DFT results

Crystal & Symmetry & Method & Bulk modulus B0 [GPa] & experimental value \\
\hline
inverse Heusler Fe2CoSi & F-43m & r²SCAN & 216 & - \\
triclinic MoFeMn2O6 & P1 & r2SCAN+U & 162 & - \\
AlB & R3m & r²SCAN & 138 & - \\
LaGdO2 & R-3m & r2SCAN+rVV10 & 131 & - \\
boron carbide (B13C2) & - & r²SCAN & 229 & bulk modulus = 239 GPa (trigonal boron carbide, ordered, single crystal, 293 K, single-crystal XRD in diamond anvil cell) \\
kappa-Re4Zr9O3 & - & r²SCAN & 187 & - \\
V3GaC & Cmcm & r²SCAN & 195 & - \\
cubic UFeBa2O6 & Fm-3m & r²SCAN & 145 & - \\